Calculated properties

Compound & Symmetry & System & Method & Result & experiment \\
\hline
ThNBr (thorium nitride bromide) & P4/nmm, tetragonal & - & M05 & calculated smallest direct gap 5.170 eV & - \\
α-tin(II) sulfide & - & +3% biaxial strain in the (001) plane & PBEsol & calculated smallest direct gap 0.796 eV & unstrained SnS (orthorhombic puckered-layer (Pmcn), Pnma): smallest direct gap = 1.28 eV (300 K, polarized reflection/transmission) \\
Zn$_{4}$Be$_{4}$S$_{5}$Se$_{3}$ & P3m1, trigonal & - & mBJ & calculated smallest direct gap 3.333 eV & - \\
B3As2Sb & I-4m2 & - & TASK & calculated smallest direct gap 1.182 eV & - \\
MgSe & P42/mnm & at 1.5 GPa & r2SCAN & calculated smallest direct gap 3.400 eV & MgSe (zinc blende, F-43m) at ambient pressure: band gap = 4.05 eV (300 K) \\
Pb$_{2}$SeTe & R$\bar{3}$m, rhombohedral & +3% biaxial strain in the (0001) plane & AK13 & calculated smallest direct gap 1.499 eV & unstrained PbSe0.5Te0.5 (alloy, Fm-3m): band gap = 0.3 eV (300 K, optical gap) \\
AlIn$_{2}$Sc$_{2}$N$_{5}$ & R3m, rhombohedral & - & WC & calculated smallest direct gap 2.148 eV & - \\
ZrMgNa$_{2}$Te$_{4}$ & P2/m, monoclinic & - & r2SCAN+D3(BJ) & calculated smallest direct gap 0.420 eV & - \\
huanzalaite (magnesium tungsten oxide) & - & - & HSE06 & calculated smallest direct gap 5.040 eV & band gap = 4.06 eV (wolframite, monoclinic) \\
RhBiI$_{6}$ & C2, monoclinic & -2.25% uniaxial strain along [100], other dimensions held & r2SCAN+rVV10 & calculated smallest direct gap 1.393 eV & - \\
CuFr$_{4}$Br$_{3}$ & Cmmm, orthorhombic & - & HSE06 & calculated smallest direct gap 2.795 eV & - \\
MoSnS$_{4}$ & R3m, rhombohedral & - & HISS & calculated smallest direct gap 1.330 eV & - \\
GaInN$_{2}$ & R$\bar{3}$m, rhombohedral & at 1.5 GPa & HSE12s & calculated smallest direct gap 2.078 eV & In0.5Ga0.5N (alloy, wurtzite, P63mc): band gap = 1.75 eV (film, 295 K, optical absorption) \\
ZnHg$_{2}$CaS$_{4}$ & P3m1, trigonal & - & MS-PBEl & calculated smallest direct gap 0.683 eV & - \\
Ba3In4O9 & R-3 & - & LDA & calculated smallest direct gap 1.599 eV & - \\
BiCaSe$_{3}$ & C2/m, monoclinic & - & HSE06 & calculated smallest direct gap 1.781 eV & - \\
antiferrodistortive strontium titanium oxide & - & +2% uniaxial strain along [100], other dimensions held & optB88-vdW & calculated smallest direct gap 1.819 eV & unstrained SrTiO3 (perovskite, I4/mcm): band gap = 3.26 eV (single crystal, 3 K, optical absorption) \\
Na$_{2}$SbO$_{3}$F & I4mm, tetragonal & - & PBEsol & calculated smallest direct gap 2.012 eV & - \\
Be$_{2}$F$_{3}$I & Cm, monoclinic & - & r2SCAN+D3(BJ) & calculated smallest direct gap 5.574 eV & - \\
BaCO$_{3}$ (barium carbonate) & Ama2, orthorhombic & - & mBJ & calculated smallest direct gap 6.507 eV & - \\
CsHSe & R3m, rhombohedral & - & PBEsol & calculated smallest direct gap 2.592 eV & - \\
PtPdBa$_{2}$H$_{8}$ & C2/m, monoclinic & - & PBEsol & calculated smallest direct gap 2.144 eV & - \\
Zn$_{3}$BeTe$_{4}$ & R3m, rhombohedral & - & PBE0-1/3 & calculated smallest direct gap 3.770 eV & - \\
CdLiNaO$_{2}$ & P3m1, trigonal & - & r2SCAN0+SOC & calculated smallest direct gap 3.436 eV & - \\
CdSiP$_{2}$ (cadmium silicon phosphide) & I$\bar{4}$2d, tetragonal & +1% uniaxial strain along [100] & r2SCAN+D3(BJ) & calculated smallest direct gap 1.527 eV & unstrained CdSiP2 (I-42d): smallest direct gap = 2.71 eV (300 K, reflectance spectra) \\
1T-hafnium diselenide & - & -0.5% uniaxial strain along [11-20] & r2SCAN+D3(BJ) & calculated smallest direct gap 1.739 eV & unstrained HfSe2 (1T, P-3m1): smallest direct gap = 2.02 eV (reflectivity) \\
In$_{3}$AlP$_{4}$ & P$\bar{4}$3m, cubic & -2% uniaxial strain along [111] & PBE0 & calculated smallest direct gap 2.659 eV & In3AlP4 (alloy, P63mc): band gap = 2.05 eV (nanostructure, 300 K, cathodoluminescence) \\
MgNaAs & P4/nmm, tetragonal & - & HSE06 & calculated smallest direct gap 1.783 eV & - \\
B$_{4}$PAsSb$_{2}$ & R3m, rhombohedral & -0.5% uniaxial strain along [11-20] & HSE06 & calculated smallest direct gap 2.026 eV; energy relative to the unstrained cell 0.317 meV/atom; uniaxial stress, positive in tension -1.355 GPa & - \\
cubic perovskite potassium tantalum oxide & - & -2.4% uniaxial strain along [001] & GW (G0W0 from PBE) & calculated smallest direct gap 4.106 eV & unstrained KTaO3 (Pm-3m): smallest direct gap = 4.35 eV (single crystal, spectroscopic ellipsometry) \\
IrNaS$_{2}$ & R3m, rhombohedral & - & PBEsol0 & calculated smallest direct gap 2.731 eV & - \\
Cd$_{4}$MgTe$_{2}$Se$_{3}$ & P1, triclinic & on the lattice of MgZn4Te2Se3 & HSE06 & calculated smallest direct gap 2.223 eV & - \\